Calculated properties

| compound | space group | case | experiment | functional | calculated band gap [eV] |
|---|---|---|---|---|---|
| ordered Sn0.125Ge0.875 | Pmm2, No. 25 | - | Sn0.125Ge0.875 (alloy, Fd-3m): band gap = 0.44 eV (film, 295 K, micro-photoluminescence peak of the direct band-edge emission) | AM05 | 0.00 |
| Ga3SbAs2 | I-4m2, No. 119 | - | - | r2SCAN+D3(BJ) | 0.59 |
| Mg2CdZnO4 | P3m1 | -2% biaxial strain in the (11-20) plane | - | HSE06@PBE | 2.41 |
| cubic ZrSrO3 | - | - | - | revPBE | 3.42 |
| NaLiTa2O6 | R3 | -1.5% uniaxial strain along [1-100] | - | DFT (PBEsol) | 3.30 |
| RbF | F-43m, No. 216 | - | RbF (Fm-3m): band gap = 10.4 eV | GW (G₀W₀@PBE) | 8.01 |
| ordered GeS0.25Se0.75 | Pm, No. 6 | - | GeS0.25Se0.75 (alloy, Pnma): band gap = 1.27 eV (nanostructure, diffuse reflectance) | HSE06@PBE | 1.32 |
| AlInZn3O6 | R3m, No. 160 | +2% biaxial strain in the (0001) plane, other dimensions held | - | r2SCAN meta-GGA | 1.65 |
| ordered Na0.5Li0.5S | P3m1, No. 156 | +1.5% biaxial strain in the (0001) plane | - | HSE06@PBE | 2.34 |
| MoSe2 | - | 2D form | - | DFT (PBEsol) | 1.58 |
| ordered AlP0.5As0.5 | R3m, No. 160 | +0.5% biaxial strain in the (0001) plane | - | DFT (PBE) | 1.41 |
| PbGeO2 | Cm, No. 8 | - | - | mBJ | 1.85 |